- ordered In0.25Al0.75P0.5Sb0.5 (R3m, no. 160): PET-OMat-S (machine-learned potential) volume 26.7 Å³/atom
- PbSr2BaSb2O (I4mm, no. 107): r2SCAN0+SOC volume 30.9 Å³/atom
- ZrCu2Cl6 (R-3, no. 148): HSE06+D3 volume 24.4 Å³/atom
- ScGaZnO4 (R3m), +1.5% biaxial strain in the (0001) plane: rVV10 volume 12.0 Å³/atom
- ZnMg2S3 (P-3m1, no. 164): SCAN+rVV10 volume 16.9 Å³/atom
- Sn2AgPd2 (P-3m1, no. 164): PET-OMat-S (machine-learned potential) volume 20.4 Å³/atom
- Ge2Si5C (Amm2, no. 38): GFN1-xTB (tight binding) volume 19.7 Å³/atom
- Ti2MgSrO6 (Fm-3m, no. 225): LDA+U volume 11.2 Å³/atom
- BiRu2Mn (Fm-3m, no. 225): r2SCAN volume 15.9 Å³/atom
- PdNb6Ta (I4/mmm, no. 139): r2SCAN+rVV10 volume 17.5 Å³/atom
- RhLaGe (P-6m2, no. 187): PBEsol volume 21.5 Å³/atom
- CuIn (P6_3/mmc, no. 194): rev-vdW-DF2 volume 19.3 Å³/atom
- TiV3C4 (Cmmm, no. 65): rev-vdW-DF2 volume 9.2 Å³/atom
- AlSc2Y2N5 (R3m, no. 160), ε_[1-100] = +1%, uniaxial: PET-OMAD-S+D3(BJ) (machine-learned potential) volume 11.6 Å³/atom
- CuNiIr (I4mm, no. 107), external pressure of 5 GPa: r2SCAN volume 12.0 Å³/atom
- Y3As2Bi (P-3m1, no. 164), under biaxial strain of -1.6% in the (0001) plane: r2SCAN volume 26.3 Å³/atom
- Al2GaIn3Sb6 (Cm, no. 8): r2SCAN volume 32.1 Å³/atom
- HfZrPd4 (Cmmm): r2SCAN+SOC volume 17.0 Å³/atom
- Cu2SnS3 (Imm2), -1% biaxial strain in the (001) plane: HSE06 volume 20.2 Å³/atom [experimental value: unstrained Cu2SnS3 (Cc): volume = 20.11 Å³/atom (diffraction)]
- Cd2Zn3S2Se3 (Imm2), +0.5% biaxial strain in the (001) plane: CHGNet 0.3.0+D3(BJ) (machine-learned potential) volume 23.5 Å³/atom
- Ga3ZnLa (I4mm, no. 107): r2SCAN volume 19.8 Å³/atom
- InMnAgTe3 (P1, no. 1), under biaxial strain of -3% in the (100) plane: PBEsol volume 30.8 Å³/atom
- Ga4CdP4Se (R3m, no. 160): PBEsol volume 21.4 Å³/atom
- InAl3N4 (P3m1), +0.8% biaxial strain in the (0001) plane: r2SCAN volume 11.8 Å³/atom